Computed values

Q: What does DFT-PBEsol give for the (100) surface of HfNi2GaAs (I4mm) (7.6 Å film)?
A: The calculated electronic band gap is 0.0 eV.

Task: estimate the PBE+D3(BJ) result for a 2D form of gallium selenide (GaSe) (#187) (3 layers thick).
Answer: calculated electronic band gap 1.2 eV
As measured, GaSe (monolayer, P-6m2) has a band gap of 3.5 eV (monolayer, film, scanning tunnelling spectroscopy).